DFT results

crystal  symmetry  case  method  remark  average volume per atom [Å3/atom]  lab value
chalcopyrite CdGeP2  -  +1.6% biaxial strain in the (110) plane  DFT (PBEsol)  -  23  unstrained CdGeP2 (I-42d): volume 22.15 Å³/atom (diffraction)
cubic Hf3N4  I-43d  +1.2% uniaxial strain along [111]  DFT (PBEsol)  -  11  unstrained Hf3N4 (I-43d): volume 10.75 Å³/atom (diffraction)
Mn2CoSn  F-43m  at 15 GPa  PET-OMat-S (machine-learned potential)  -  12  -
MnCoZn2  P4/mmm  -  r2SCAN meta-GGA  -  13  -
ScO2  C2/m  -  r2SCAN+rVV10  -  10  -
MoRu6Co  Cmm2  -  r2SCAN meta-GGA  -  13  -
Al7NP6  R3m  -  MACE-MPA-0 (machine-learned potential)  -  19  -
Ag2O  R-3m  +3.6% biaxial strain in the (0001) plane  PET-MAD-S 1.6 (machine-learned potential)  -  15  unstrained Ag2O (Pn-3m): volume 17.98 Å³/atom (diffraction)
C34H20F4O2  P-1  -  r2SCAN+D3(BJ)  -  10  volume 10.09 Å³/atom (93 K, diffraction)
FeGe2C6P6  P-31m  -  r2SCAN+rVV10  -  19  -
RaSb2O6  P-31m  +3% biaxial strain in the (0001) plane  DFT (PBEsol)  -  17  -
BTe  Fmm2  -  rev-vdW-DF2  -  21  -
Al6GaP4As3  R3m  -  PET-MAD-S 1.6 (machine-learned potential)  -  22  -
Co2Pt  P-3m1  -  MACE-MPA-0 (machine-learned potential)  -  13  -
Fe2PtPd3Ni2  Pmmm  -  PET-OMat-S (machine-learned potential)  -  14  -
Cu2Sb-type MnAlGe  P4/nmm  +0.5% uniaxial strain along [100]  HSE06 hybrid DFT  doubtful  17  unstrained MnAlGe (P4/nmm): volume 15.15 Å³/atom (diffraction)